First-principles data

anticotunnite Li₂O, +1.6% [100] uniaxial strain
functional: HSE
V/N: 7.6 A^3/atom
experimental value: unstrained Li2O (Fm-3m): volume 8.19 Å³/atom (diffraction)

orthorhombic Ti₂TaSn in No. 63
functional: HSE
V/N: 17.8 A^3/atom

tetragonal TiPdAu in No. 107
functional: GGA-PBEsol
V/N: 15.6 A^3/atom

Mg3Au4Al in P4/mmm
functional: GGA-PBEsol
V/N: 16.9 A^3/atom

orthorhombic MgHg₂Cd₂S₅ in No. 44
functional: DFT-LDA
V/N: 23.9 A^3/atom

2H-BaNiO3 in P63/mmc
functional: GGA-PBEsol
V/N: 12.9 A^3/atom
experimental value: volume 13.20 Å³/atom (diffraction)

rhombohedral ordered In₀.₈₇₅Al₀.₁₂₅P in No. 160
functional: PET-MAD-S 1.6+D3(BJ) (machine-learned potential)
V/N: 24.7 A^3/atom

orthorhombic SrAuZn₃ in No. 42
functional: vdW-DF
V/N: 22.3 A^3/atom

SrNiAuAg in R3m
functional: HSE12
V/N: 22.9 A^3/atom

trigonal BaMgNa₂V₂O₈ in No. 147
functional: r²SCAN
V/N: 13.3 A^3/atom

monoclinic K₄PdPtS₄ in No. 8
functional: GGA-PBEsol
V/N: 24.3 A^3/atom

Zr2TaIr in Cmmm
functional: GGA-PBEsol
V/N: 18.5 A^3/atom

γ-Ge₃N₄, -1.5% [111] uniaxial strain
functional: PET-OMat-S (machine-learned potential)
V/N: 10.1 A^3/atom

tetragonal DyIrSi₃ in No. 107
functional: r²SCAN
remark: doubtful: the cells may be in different spin or electronic states, so their differences needn't come from the stated change
V/N: 17.1 A^3/atom

B7AlN8 in P3m1
functional: GFN1-xTB (tight binding)
V/N: 6.5 A^3/atom

rhombohedral AgTaCl₆ in No. 148, under 1.5 GPa
functional: HSE
V/N: 24.5 A^3/atom

orthorhombic ordered Si₀.₅Ge₀.₁₂₅Sn₀.₃₇₅ in No. 38
functional: MACE-MPA-0 (machine-learned potential)
V/N: 25.9 A^3/atom

trigonal Cs3Bi2Cl9 in P-3m1
functional: DFT-LDA
V/N: 29.4 A^3/atom

monoclinic MgHg₃SSe₂Te in No. 8, -1.2% isotropic strain within the (100) plane
functional: r²SCAN
V/N: 28.8 A^3/atom

trigonal MoSi₅C₆ in No. 156
functional: HSE
V/N: 10.7 A^3/atom

trigonal Si₆Ge₅C in No. 157
functional: HSE
V/N: 19.0 A^3/atom

TaB in Cmcm
functional: optB88-vdW
V/N: 11.3 A^3/atom
experimental value: volume 11.21 Å³/atom (diffraction)

orthorhombic LaTeCl in No. 62
functional: PET-MAD-S 1.6+D3(BJ) (machine-learned potential)
V/N: 28.1 A^3/atom

monoclinic CaMnS₂O₈ in No. 12
functional: r²SCAN+rVV10
V/N: 12.6 A^3/atom

tetragonal PtNiCuAl₃ in No. 99
functional: vdW-DF2
V/N: 14.2 A^3/atom

hexagonal ZrS₂ in No. 186, -4.5% isotropic strain within the (0001) plane
functional: r²SCAN+D3(BJ)
V/N: 21.4 A^3/atom

cubic La₃CoSb in No. 221
functional: MACE-MPA-0 (machine-learned potential)
V/N: 28.9 A^3/atom

W2Mo2Si7Ge in I4mm, at 3 GPa
functional: HSE
V/N: 13.3 A^3/atom

orthorhombic HfTiPd₂W₂ in No. 44, +1.5% [010] uniaxial strain
functional: r²SCAN
V/N: 17.1 A^3/atom

tetragonal GaN in No. 136
functional: GGA-PBEsol
V/N: 11.9 A^3/atom
experimental value: GaN (P63mc): volume 11.52 Å³/atom (diffraction)

rock-salt InN
functional: TM
V/N: 12.7 A^3/atom
experimental value: InN (P63mc): volume 15.39 Å³/atom (diffraction)

orthorhombic RbLi₂F₃ in No. 71
functional: DFT-LDA
V/N: 11.4 A^3/atom